{"compound": "BiSbTe3", "system": "2D slab, under an in-plane biaxial strain of +1.5%", "method": "WC", "hole mass (harmonic mean over directions) [m_e]": 0.636}
{"compound": "α-cristobalite GeO2", "space_group": "P4_12_12", "system": "(001) plane strained biaxially by -0.8%", "method": "PBE", "strain normal to the (001) plane [%]": 0.431}
{"compound": "SnCdSSe", "space_group": "Pm", "method": "rev-vdW-DF2", "shortest distance from S to its first shell of neighbours [Å]": 2.720, "longest distance from S to its first shell of neighbours [Å]": 3.168}
{"compound": "MoOsHgZn", "space_group": "P4mm", "system": "at 8 GPa", "method": "PBEsol", "lattice constant a [Å]": 3.033, "lattice constant c [Å]": 6.477, "density [g/cm³]": 15.39, "mean distance to the nearest neighbour [Å]": 2.606, "mean distance from the Mo site to its 9 nearest neighbours [Å]": 2.723}
{"compound": "CsNbO3", "space_group": "Pm-3m", "method": "LDA", "theoretical band gap [eV]": 1.30}
{"compound": "HfPtS2Se2", "space_group": "Imm2", "method": "PBE", "shear modulus (Hill average) [GPa]": 19.17, "Young's modulus (Hill average) [GPa]": 48.98, "Poisson's ratio (Hill average)": 0.277, "longitudinal speed of sound in a polycrystal [km/s]": 2.953, "transverse speed of sound in a polycrystal [km/s]": 1.639}
{"compound": "CrMnBi2", "space_group": "P-3m1", "method": "PBE", "density of states within about 0.2 eV of the Fermi level [states/eV per atom]": 0.506, "mean Fermi velocity [10⁵ m/s]": 5.146, "spin polarisation near the Fermi level [%]": 27.48, "largest spin moment on one atom [μB]": 3.664}
{"compound": "SrHfMo2P6", "space_group": "Pma2", "system": "(001) plane strained biaxially by +1%", "method": "PBEsol", "longest distance from Sr to its first shell of neighbours [Å]": 3.315, "strain normal to the (001) plane [%]": -0.562}
{"compound": "GeSiO3", "space_group": "Pm-3m", "method": "PBEsol", "theoretical smallest direct gap [eV]": 2.381}
{"compound": "HfNbSn2S8", "space_group": "Cm", "system": "(100) plane strained biaxially by +1%", "method": "PBE+D3(BJ)", "density of states within about 0.4 eV of the Fermi level [states/eV per atom]": 0.219, "energy relative to the unstrained cell [meV/atom]": 1.679, "mean in-plane stress, positive in tension [GPa]": 1.365}
{"compound": "Mg2Zn4S3Se3", "space_group": "P3m1", "method": "PET-MAD-S 1.6 (machine-learned potential)", "bulk modulus [GPa]": 61}
{"compound": "LuCoIn4", "space_group": "P2/m", "method": "PBE", "net moment [μB per atom]": 0.00}
{"compound": "GaScO3", "space_group": "R3c", "method": "LDA", "remark": "doubtful", "hole mass (harmonic mean over directions) [m_e]": 1.958}
{"compound": "Pb3TiZr2O9", "space_group": "Cmmm", "system": "P = 3 GPa", "method": "r2SCAN", "remark": "doubtful", "mean electron mass [electron masses]": 0.75}
{"compound": "ZnNiSb2", "space_group": "P-3m1", "method": "PET-OMat-S (machine-learned potential)", "remark": "without LO-TO splitting", "top optical phonon [cm⁻¹]": 211}
{"compound": "stannite Cu2HgGeS4", "method": "SevenNet-l3i5 (machine-learned potential)", "volume [Å³ per atom]": 20.5, "measured": "volume = 19.84 Å³/atom (diffraction)"}
{"compound": "Sn3Ge5C2", "space_group": "Imm2", "system": "-3% biaxial strain in the (001) plane", "method": "PBE", "volume [Å³ per atom]": 21.2}
{"compound": "K2TaNbO6", "space_group": "Pm", "system": "-2.25% biaxial strain in the (001) plane", "method": "r2SCAN", "theoretical smallest direct gap [eV]": 2.953}
{"compound": "Cr2HfTiN4", "space_group": "P2/m", "method": "TPSS", "remark": "doubtful: it includes the strain energy of another functional's geometry", "energy of formation [eV per atom]": -1.17}
{"compound": "Ti3C2Al MAX phase", "method": "r2SCAN", "density [g/cm³]": 4.243, "mean distance to the nearest neighbour [Å]": 2.232, "lattice constant a [Å]": 3.072, "lattice constant c [Å]": 18.63, "mean distance from the Al site to its 12 nearest neighbours [Å]": 2.983, "measured": "density = 4.21 g/cm³, a = 3.075, c = 18.567 Å (312 MAX phase, hexagonal, 300 K, powder XRD)"}
{"compound": "GeSi2N4", "space_group": "Cc", "system": "(001) plane strained biaxially by -2.25%", "method": "GFN1-xTB (tight binding)", "mean electron mass [electron masses]": 0.72}
{"compound": "Li4SiO4", "space_group": "Cmcm", "method": "PBE", "mean electron mass [electron masses]": 0.62}
{"compound": "InAlSb2", "space_group": "R3m", "method": "PBE", "volume [Å³ per atom]": 33.2}
{"compound": "CoNiSnSi", "space_group": "P4mm", "system": "-1% biaxial strain in the (001) plane", "method": "r2SCAN", "remark": "doubtful", "density of states within about 0.2 eV of the Fermi level [states/eV per atom]": 0.517}